First-principles data

(110)-oriented chalcopyrite silver gallium sulfide surface, 4.0 Å slab / DFT (LDA) / calculated E_gap 2.40 eV; vs observed: bulk AgGaS2 (chalcopyrite, I-42d): band gap = 2.55 eV
ordered InSb2Te0.5Se3.5 (Pm, monoclinic) / r²SCAN+D3(BJ) / calculated E_gap 0.00 eV
(110)-oriented CuAgYLa surface (F-43m, cubic), 12.7 Å slab / DFT-HSE06 / calculated E_gap 0.00 eV
(010)-oriented CaH2PbO2Br2 surface (Cm, monoclinic), 9.7 Å slab / HSEsol / calculated E_gap 3.90 eV
(11-20)-oriented Mo2CSi surface (P-6m2, hexagonal), 4.4 Å slab / MS-B86bl / calculated E_gap 0.00 eV
Mn2AgAl3 (P4/mmm) / MS-B86bl / calculated E_gap 0.00 eV
Pd8AgZn2 (Immm), (001) surface, 11.9 Å film / optB88-vdW / calculated E_gap 0.00 eV
Lu2MoO6 (I-42m), (101) surface, 3.9 Å film / HISS / calculated E_gap 5.70 eV
Cd4AsSe2I (I-42m) / DFT-PBEsol / calculated E_gap 0.35 eV
(100)-oriented IrCs2Cl4Br2 surface (I4/mmm, tetragonal), 7.4 Å slab / HSE12 (remark: doubtful: the cells may be in different spin or electronic states, so their differences needn't come from the stated change) / calculated E_gap 1.78 eV
ZnInAsSe (R3m), (11-20) surface, 16.7 Å film / r²SCAN+SOC / calculated E_gap 1.15 eV
(001)-oriented BaTeS3 surface (Pnma, orthorhombic), 11.0 Å slab / HISS / calculated E_gap 3.19 eV
(11-20)-oriented CuNiSr2 surface (R3m, rhombohedral), 4.2 Å slab / BEEF-vdW / calculated E_gap 0.00 eV
SnCa2Ba (Cmcm, orthorhombic) / DFT-PBEsol / calculated E_gap 0.00 eV
(11-20)-oriented Ti4C2AsP surface (P-6m2, hexagonal), 6.3 Å slab / DFT-HSE06 / calculated E_gap 0.00 eV
ordered RbAl0.75In0.25BiH (P3m1, trigonal) / GW (G₀W₀@r²SCAN) / calculated E_gap 1.14 eV
(11-20)-oriented Au2Sr2Ba5 surface (P-3m1, trigonal), 8.9 Å slab / DFT-PBEsol / calculated E_gap 0.00 eV
Zn2NBr (Pna21) / SOGGA / calculated E_gap 1.97 eV; vs observed: band gap = 3.28 eV
zirconium monofluoride (P4_2/mmc, tetragonal) / DFT (LDA) / calculated E_gap 0.00 eV
(100)-oriented ZrScSi surface (P4/nmm, tetragonal), 16.0 Å slab / DFT-HSE06 / calculated E_gap 0.00 eV
InAlScYN4 (P2/m, monoclinic) / HSEsol / calculated E_gap 2.52 eV
Cu2RhIr4 (Immm, orthorhombic) / DFT-HSE06 / calculated E_gap 0.00 eV
Sc3Te2Se2 (C2/m, monoclinic) / HISS / calculated E_gap 0.00 eV
ordered Cd0.6Zn0.4S0.6Se0.4 (Imm2, orthorhombic) / HISS / calculated E_gap 2.35 eV
(001)-oriented alpha-CrSr2O4 surface, 12.6 Å slab / DFT-PBEsol / calculated E_gap 0.00 eV; vs observed: CrSr2O4 (I4/mmm): band gap = 0.3 eV (film, in-plane optical conductivity)
(10-10)-oriented SnAgSc surface (P6_3mc, hexagonal), 3.9 Å slab / DFT-HSE06 / calculated E_gap 0.00 eV
(010)-oriented Sn2AuPdLa surface (P2_1/m, monoclinic), 6.9 Å slab / HISS+SOC / calculated E_gap 0.00 eV
Tl5Br4I (I4/mmm), (110) surface, 6.6 Å film / DFT-HSE06 / calculated E_gap 3.51 eV
(100)-oriented HgAg2SiSe4 surface (I-42m, tetragonal), 8.8 Å slab / DFT-HSE06 / calculated E_gap 0.95 eV
(100)-oriented Ti2ZrScP2 surface (I4mm, tetragonal), 3.7 Å slab / DFT-PBEsol / calculated E_gap 0.00 eV
In3Cu2RhMg3 (P-62m, hexagonal) / DFT-HSE06 / calculated E_gap 0.00 eV
Ga3In2BAs6 (Pm, monoclinic) / DFT-PBEsol / calculated E_gap 0.00 eV